1. Ba3P6O6N8 [P-3]: r²SCAN+rVV10 atomic volume 12.9 Å3/atom [expt.: volume 13.03 Å³/atom (297 K, diffraction)]
2. ScReC2 [R3m]: DFT (r2SCAN) atomic volume 10.9 Å3/atom
3. Th10Pt8Sn5 [Fmm2]: DFT (r2SCAN) atomic volume 25.1 Å3/atom
4. Be3Se2S [Cmc21]: r²SCAN+rVV10 atomic volume 16.1 Å3/atom